Q: What does PBEsol give for CsLaSn2O6 (#123)?
A: The computed bandgap is 1.0 eV.

Task: estimate the HSE06 result for GaAl3BN5 (#160) (using the InAl3BN5 cell parameters).
Answer: computed lowest direct bandgap 3.975 eV

Task: estimate the PBEsol result for IrCu2Te6 (#162).
Answer: DOS within ~0.2 eV of E_F 0.585 states/eV per atom

Task: estimate the MACE-MPA-0 (machine-learned potential) result for Ru7Ir (P-6m2) (remark: without LO-TO splitting).
Answer: maximum zone-center phonon frequency (no LO-TO splitting) 216 cm^-1

Task: estimate the MACE-MPA-0 (machine-learned potential) result for MgZn4SSe4 (#160) ((10-10) plane strained biaxially by -1.5%).
Answer: strain-induced change in total energy 3.399 meV/atom and mean in-plane normal stress in the tension-positive convention -1.544 GPa

Q: What does MS2 give for Sn2Pb2SeTe3 (Cmmm) (at 3 GPa)?
A: The computed bandgap is 0.0 eV.

Task: estimate the LDA result for Co2CuAl (#123).
Answer: DOS within ~0.2 eV of E_F 0.892 states/eV per atom, average band velocity magnitude at E_F 2.061 10⁵ m/s, spin polarization P close to the Fermi level -57.93 % and maximum atom-resolved spin moment 0.550 Bohr magnetons

Task: estimate the HSE06+D3 result for C12H9NOS2 (#14).
Answer: computed lowest direct bandgap 3.686 eV and harmonic mean of the directional hole effective masses 2.044 m_0

Q: What does mBEEF give for HfTaMoS6 (R3)?
A: The magnetic moment is 0.3 μB/atom.

Task: estimate the r2SCAN result for LuSc3O6 (#148) (remark: doubtful).
Answer: harmonic mean of the directional hole effective masses 1.280 m_0

Q: What does LDA give for CoPd4Zn (#123) (P = 12 GPa)?
A: The V/N is 13 Å3/atom.

Task: estimate the r²SCAN+D3(BJ) result for CuBrI (#36) (P = 4 GPa).
Answer: DOS within ~0.2 eV of E_F 1.403 states/eV per atom

Task: estimate the MACE-MPA-0 (machine-learned potential) result for Hf4N3 (#166).
Answer: V/N 13 Å3/atom

Task: estimate the r²SCAN+D3(BJ) result for PtSSe (#156) (uniaxial [11-20] strain of -0.5%).
Answer: strain-induced change in total energy 0.225 meV/atom and uniaxial stress σ (positive in tension) -0.726 GPa

In experiments on Ba2YNbO6 (Fm-3m), the band gap is 3.8 eV (powder, diffuse reflectance).
Task: estimate the r2SCAN result for cubic double perovskite Ba2YNbO6.
Answer: computed lowest direct bandgap 3.523 eV

Q: What does r2SCAN give for Sr2Au10AlGa (#115) (uniaxial [001] strain of -2%)?
A: The a-axis length is 7.255 Å, the length of lattice vector c is 5.220 Å, the density is 13.55 g/cm3, the mean NN distance is 2.794 Å, the smallest first-neighbour distance of gold is 2.610 Å and the distance from Au to its farthest first-shell neighbor is 3.286 Å.